formula; symmetry; system; method; remark; result; experiment
BaLaBrF4; R3m, No. 160; -; PBEsol ΔSCF; -; "Stokes shift of the Ce³⁺ emission 0.45 eV; E_CBM − E(Ce³⁺ 5d) 1.12 eV"; -
SrCuSi; P63/mmc; (10-13) surface; r²SCAN+rVV10; -; γ_surf 1.15 J/m^2; -
A15 Mo3Al; -; -; DFT-PBE; -; formation energy per atom -0.23 eV/atom; -
Cu3TaTe2Se2; Cmm2, No. 35; -; HSE06+D3; -; "theoretical direct band gap 2.32 eV; density ρ 7.06 g cm⁻³; energy relative to competing phases 32 meV atom⁻¹"; -
F–Si(O)(O)–S–Si–OH dimers at −1.5% strain; -; -; DFT-PBE; -; "combined strain and steric hindrance energy 0.77 eV per dimer; IE 5.10 eV"; -
Na3BS3; C2/c, No. 15; -; DFT-r2SCAN; -; cell volume per atom 20.5 Å^3/atom; volume 20.90 Å³/atom (diffraction)
MoTeO6; R-3, No. 148; -; DFT-HSE06; -; theoretical bandgap 2.92 eV; -
V3Zn2Ga7; P4/mmm, No. 123; -; DFT-r2SCAN; the magnetic order is undecided; magnetization M 0.04 μB/atom; -
BaInSiH; R-3m, No. 166; -; r²SCAN+rVV10; -; "density ρ 4.85 g cm⁻³; energy relative to competing phases 56 meV atom⁻¹; cohesion energy 3.45 eV/atom; electronic density of states at the Fermi level N(EF) 0.02 per eV per atom"; -
Sn2OSe; Pnma, No. 62; -; DFT-r2SCAN; -; magnetization M 0.00 μB/atom; -
ZnInIO6; P4_2nm, No. 102; (110)-oriented surface; band alignment in G0W0 (on r²SCAN's bands); -; "ionization energy (G0W0) 9.84 eV; depth of the G0W0 conduction band minimum below the vacuum level at the most stable surface 7.02 eV"; -
CsIrPtSb2; I-4m2; -; r²SCAN+rVV10; -; "density ρ 9.32 g cm⁻³; energy relative to competing phases 75 meV atom⁻¹; cohesion energy 4.41 eV/atom; electronic density of states at the Fermi level N(EF) 0.62 per eV per atom"; -
CsIrSi; P4/nmm, No. 129; -; DFT-PBE; -; theoretical bandgap 0.00 eV; -
Hg3Te2; P-3m1, No. 164; -; DFT-r2SCAN; -; cell volume per atom 33.5 Å^3/atom; -
RuB4S4; P1; (1-10) surface; DFT-r2SCAN; may be polar; γ_surf 0.70 J/m^2; -
Sc3IrGa3Ge2; P-62m, No. 189; -; DFT-r2SCAN; -; cell volume per atom 17.4 Å^3/atom; -
scheelite-type PbThV2O8; I-4, No. 82; -; DFT-r2SCAN; -; magnetization M 0.00 μB/atom; -
Rb2NaAgH4; I-4; -; DFT-r2SCAN; -; "density ρ 3.30 g cm⁻³; cohesion energy 2.02 eV/atom"; -
ZrNBr; Pmmn; -; HSE06+D3; -; cell volume per atom 20.7 Å^3/atom; volume 21.37 Å³/atom (diffraction)
CsBaInTe3; C2/m, No. 12; -; DFT (LDA); -; cell volume per atom 41.1 Å^3/atom; -
anion-first Al3InAs4/Ge7Sn interface with Ge7Sn under +0.2% strain; -; -; VASP (LAK); positive if it keeps its carrier in the second material; "ΔEv 0.807 eV; conduction band edge offset 1.18 eV"; -
Si: the Si(001) surface with 1 B, 2 Cl and 2 H added, structure 411cba; -; -; DFT-r2SCAN; -; energy relative to the starting structure -0.07 eV; -
TiRhAs; Pnma; (110) surface; r²SCAN+rVV10; -; γ_surf 2.10 J/m^2; -
Y3Si5 contact to 2.5 × 10²⁰ cm⁻³ doped Si; -; -; DFT-PBEsol; -; work of separation W_sep 2.84 J/m^2; -